{"compound": "Hg2NBr", "space_group": "P63/mmc", "method": "HSE", "lattice parameter a [angstrom]": 6.672, "unit-cell parameter c [angstrom]": 11.30, "lab value": "a = 6.65, c = 11.19 Å (diffraction)"}
{"compound": "InSb2Se3", "space_group": "P-3m1", "system": "neutral antimony interstitial (Sb_i), 48-atom cell", "method": "r²SCAN+D3(BJ)", "largest displacement of a host atom [angstrom]": 0.535}
{"compound": "V2MoB6", "space_group": "P6/mmm", "system": "titanium dopant on a vanadium site (Ti_V), 1 in 6", "method": "GGA-PBEsol", "lattice parameter a [angstrom]": 5.228, "unit-cell parameter c [angstrom]": 3.069, "average nearest-neighbor distance at the 12-coordinate dopant site [angstrom]": 2.324, "relative change in volume per atom [%]": 0.799}
{"compound": "LaGa2Ge2", "space_group": "P-3m1", "method": "GGA-PBEsol", "V/N [Å^3/atom]": 22.2}
{"compound": "(10-10) Y3NiAl3Ge2 surface", "space_group": "P-62m", "system": "17.9 Å film", "method": "r²SCAN", "average nearest-neighbor distance [angstrom]": 2.691, "distance between the top and bottom atomic planes of the slab [angstrom]": 16.70, "separation of the closest pair of atoms [angstrom]": 2.557}
{"compound": "ordered Mg0.125Zn0.875O", "space_group": "C2/m", "method": "HSE", "calculated largest spacing between adjacent energy levels near the Fermi level [eV]": 2.996, "calculated occupied-unoccupied gap [eV]": 2.996}
{"compound": "Fe2IrCo2NiGa2", "space_group": "P-4m2", "system": "neutral iridium vacancy defect (Vac_Ir), 32-atom cell", "method": "BEEF-vdW", "DOS within ~0.4 eV of E_F [states/eV per atom]": 0.665, "DOS spin polarization near E_F [%]": -39.34, "net spin magnetic moment per cell [μB]": 32.97, "largest local spin magnetic moment μ_spin [μB]": 2.753}
{"compound": "Ti2SnN", "space_group": "R3m", "system": "(11-20) surface, 4.6 Å film", "method": "PET-MAD-S 1.6 (machine-learned potential)", "surface energy σ [J m-2]": 1.84}
{"compound": "tetragonal SrNbO3", "method": "AM05", "DOS within ~0.4 eV of E_F [states/eV per atom]": 0.276}
{"compound": "In2GaAl2P3Sb2", "space_group": "C2", "method": "r²SCAN", "enthalpy of formation [eV atom⁻¹]": -0.36}
{"compound": "Cd3ZnSeTe3", "space_group": "Pm", "system": "neutral selenium-on-tellurium antisite defect (Se_Te) (next to 3 Cd and 1 Zn), 32-atom cell, from the pure elements", "method": "DFT-LDA", "remark": "doubtful: it includes the strain energy of another functional's geometry", "defect formation energy [eV]": -0.34}
{"compound": "Ca9TeSe2C9", "space_group": "P-62m", "method": "GGA-PBEsol", "B_0 [GPa]": 61}
{"compound": "SrCu2O3", "space_group": "Cmmm", "system": "F substituting for O (3-fold site), 1 in 18", "method": "SevenNet-0 (machine-learned potential)", "substitution energy [eV]": -1.05}
{"compound": "(11-20) TaVMoC2 surface", "space_group": "R3m", "system": "9.1 Å film", "method": "optB88-vdW", "remark": "doubtful: it includes the strain energy of another functional's geometry", "surface energy σ [J m-2]": 3.26}
{"compound": "As2SSe2", "space_group": "R-3m", "system": "neutral arsenic-on-sulfur antisite defect (As_S), 35-atom cell, from the pure elements", "method": "PET-OMat-S+D3(BJ) (machine-learned potential)", "defect formation energy [eV]": 1.11}
{"compound": "CoPt9Pd2", "space_group": "P4/mmm", "method": "r²SCAN", "remark": "not the ground state", "lattice parameter a [angstrom]": 3.903, "unit-cell parameter c [angstrom]": 11.77}
{"compound": "tin monoarsenide (SnAs)", "space_group": "R3m", "system": "2D sheet, 1 layer", "method": "PET-OMAD-S (machine-learned potential)", "remark": "doubtful: it includes the strain energy of another functional's geometry", "enthalpy of formation [eV atom⁻¹]": 0.01}
{"compound": "LaCoIn5", "space_group": "P4/mmm", "system": "neutral lanthanum-on-indium antisite defect (La_In) (12-fold site), 28-atom cell, from the pure elements", "method": "PET-OMat-S (machine-learned potential)", "defect formation energy [eV]": 1.09}
{"compound": "ordered Rb0.5K0.5Au", "space_group": "Amm2", "method": "PET-MAD-S 1.6 (machine-learned potential)", "enthalpy of formation [eV atom⁻¹]": -0.30}
{"compound": "CoAgCu", "space_group": "P2/m", "method": "GGA-PBEsol", "V/N [Å^3/atom]": 12.9}
{"compound": "(110) Ti3Co2 surface", "space_group": "P4/mmm", "system": "6.2 Å film", "method": "GGA-PBEsol", "remark": "doubtful: two programs disagree under PBEsol", "total magnetic moment per atom [μ_B/atom]": 0.00}
{"compound": "(110) TiRuPtAl surface", "space_group": "P4mm", "system": "4.4 Å film", "method": "HSE", "calculated band gap [eV]": 0.00}
{"compound": "Ba5Sr2", "space_group": "R-3m", "method": "GGA-PBEsol", "lowest optical phonon frequency at Γ (imaginary shown as negative) [cm^-1]": 41.48}
{"compound": "cubic indium mononitride", "system": "tungsten dopant on an indium site (W_In), 1 in 27", "method": "GGA-PBEsol", "remark": "doubtful", "net spin magnetic moment per cell [μB]": 0.287, "largest local spin magnetic moment μ_spin [μB]": 0.059}